Calculated properties

Compound, Space group, System, Theory, Mean atomic volume [Å³/atom], measured
ordered Cd0.2Zn0.8S0.8Se0.2, "R3m, #160", -, PBEsol, 21, -
RuSe2, Pa-3, -, revPBE, 18, volume 17.42 Å³/atom (diffraction)
ordered Sn0.25Ge0.25Si0.5O2, "Pmmm, #47", +1% biaxial strain in the (001) plane, rigid-ion Morse (force field), 10, -
TiSi2C3, P3m1, -, PET-OMat-S (machine-learned potential), 11, -